First-principles data

compound; symmetry; case; theory; remark; result; measured
cubic FeGeRuTi; F-43m; -; WC; -; "polycrystalline longitudinal sound velocity 6.621 km s⁻¹; polycrystalline transverse sound velocity 3.612 km s⁻¹; Θ_D (elastic) 513.1 K"; -
monoclinic SeSn5Te4; C2/m; -; DFT (PBEsol); -; Θ_D (elastic) 229.4 K; -
Se2S; C2; +1% biaxial strain in the (010) plane; HSE06+D3; -; "lattice parameter along the a axis 7.886 Å; cell parameter along the b axis 4.712 Å; unit-cell edge length c 4.760 Å; ρ 3.568 g/cm³; ⟨d_NN⟩ 2.204 Å; shortest Se–neighbor distance in the first coordination shell 2.204 Å"; -
rhombohedral LaP2Ti; R-3m; -; DFT (r2SCAN); -; "electronic density of states near the Fermi level (within about 0.2 eV) 0.543 states/eV per atom; mean Fermi velocity ⟨v_F⟩ 4.211 10⁵ m/s"; -
monoclinic La4N2S3; C2/c; -1.5% uniaxial strain along [010]; DD-PBE0; -; calculated min. direct gap 2.826 eV; -
ramsdellite TiO2; Pnma; +1.2% biaxial strain in the (100) plane; DD-RSH-CAM; -; calculated min. direct gap 5.345 eV; unstrained TiO2 (anatase, I41/amd): smallest direct gap 3.98 eV (experiment quoted from earlier work)
Au3Cu2; Immm; -; SevenNet-0 (machine-learned potential); doubtful: it relaxed to a cell whose proportions differ from the given one's by over 8%; ΔH_f -0.03 eV/atom; -
rhombohedral Cs2O8S2Sn; R-3m; -; DFT (r2SCAN); -; ΔH_f -1.75 eV/atom; -